Simulation summary

DFT-PBE run on cubic AlSb [F-43m, cubic] finished: bulk modulus K = 50 GPa; vs measured: bulk modulus = 58.2 GPa (zincblende)
MACE-MPA-0 (machine-learned potential) run on tetragonal HfTi₂N₃ [I4/mmm, tetragonal] finished: bulk modulus K = 257 GPa
SevenNet-0 (machine-learned potential) run on rhombohedral InSc₂AlO₆ [R3, rhombohedral] finished: bulk modulus K = 173 GPa
r²SCAN+D3(BJ) run on Sr3Ca5 [I4/mmm] finished: bulk modulus K = 16 GPa
PET-OMat-S (machine-learned potential) run on monoclinic Pd₂Pt₂GeSi₃ [Pm, monoclinic] finished: bulk modulus K = 149 GPa
SevenNet-0 (machine-learned potential) run on tetragonal Na₈IrPtO₈ [P4/m, tetragonal] finished: bulk modulus K = 28 GPa
MACE-MPA-0 (machine-learned potential) run on Ge5Si7 [P3m1] finished: bulk modulus K = 82 GPa
DFT-PBE run on Ta2AsP [Imm2] finished: bulk modulus K = 190 GPa
PET-OMat-S+D3(BJ) (machine-learned potential) run on antifluorite K₂Se [Fm-3m, cubic] finished: bulk modulus K = 20 GPa
PET-OMat-S+D3(BJ) (machine-learned potential) run on Hg4SeTe3 [Cm] finished: bulk modulus K = 39 GPa
PET-MAD-S 1.6 (machine-learned potential) run on bcc Sr finished: bulk modulus K = 15 GPa; vs measured: Sr (fcc, Fm-3m): bulk modulus = 12 GPa
MEAM (force field) run on cubic Pd [Fm-3m, cubic] finished: bulk modulus K = 196 GPa; vs measured: bulk modulus = 180.8 GPa (298 K, isothermal)
SevenNet-0 (machine-learned potential) run on monoclinic HfWO₄ [Pc, monoclinic] finished: bulk modulus K = 153 GPa
DFT-PBE run on triclinic Al₂In₄P₂As₃Sb [P1, triclinic] finished: bulk modulus K = 55 GPa
PET-OMAD-S (machine-learned potential) run on trigonal MoSiC₂ [P3m1, trigonal] finished: bulk modulus K = 217 GPa
rev-vdW-DF2 run on trigonal GeBi₂Sb₂Te₇ [P3m1, trigonal] finished: bulk modulus K = 36 GPa
SevenNet-l3i5+D3(BJ) (machine-learned potential) run on trigonal Hg₃Zn₃STe₅ [P3m1, trigonal] finished: bulk modulus K = 45 GPa
PET-OMat-S (machine-learned potential) run on cubic ordered Al₀.₇₅In₀.₂₅N [P-43m, cubic] finished: bulk modulus K = 172 GPa
PET-OMAD-S (machine-learned potential) run on rhombohedral Ga₄Al₃P₇ [R3m, rhombohedral] finished: bulk modulus K = 80 GPa
DFT-PBEsol run on zincblende CdS [F-43m, cubic] finished: bulk modulus K = 61 GPa; vs measured: CdS (P63mc): bulk modulus = 62 GPa
PBE+D3(BJ) run on InGaSe2 [P63mc] finished: bulk modulus K = 29 GPa
MACE-MPA-0 (machine-learned potential) run on cubic ordered Sn₀.₂₅Si₀.₇₅C [P-43m, cubic] finished: bulk modulus K = 176 GPa
PET-OMat-S (machine-learned potential) run on monoclinic In₅Al₃As₂Sb₆ [Pm, monoclinic] finished: bulk modulus K = 43 GPa
PET-OMAD-S+D3(BJ) (machine-learned potential) run on Lu2Sc3N5 [Immm] finished: bulk modulus K = 201 GPa
SevenNet-0 (machine-learned potential) run on tetragonal Na₂Zn₂AsSb [P4mm, tetragonal] finished: bulk modulus K = 29 GPa
DFT-PBE run on rhombohedral ordered InP₀.₈As₀.₂ [R3m, rhombohedral] finished: bulk modulus K = 57 GPa
SevenNet-0 (machine-learned potential) run on tetragonal FeCoNi [I4mm, tetragonal] (remark: doubtful: it relaxed to a cell whose proportions differ from the given one's by over 8%) finished: bulk modulus K = 57 GPa; vs measured: FeCoNi (alloy, Fm-3m): bulk modulus = 177 GPa (from single-crystal sound velocities)
MACE-MPA-0+D3(BJ) (machine-learned potential) run on cubic Ti₄Ni₄SiGe₃ [P-43m, cubic] finished: bulk modulus K = 152 GPa
PET-OMat-S+D3(BJ) (machine-learned potential) run on trigonal Ga₄TeSeS₂ [P3m1, trigonal] finished: bulk modulus K = 31 GPa
DFT-PBEsol run on monoclinic AlGaPAs [Pm, monoclinic] finished: bulk modulus K = 78 GPa
PBEsol+D3(BJ)-ATM run on cubic ordered Zn₀.₇₅Hg₀.₂₅Te [P-43m, cubic] finished: bulk modulus K = 53 GPa
DFT (LDA) run on rhombohedral YGaO₃ [R3c, rhombohedral] finished: bulk modulus K = 161 GPa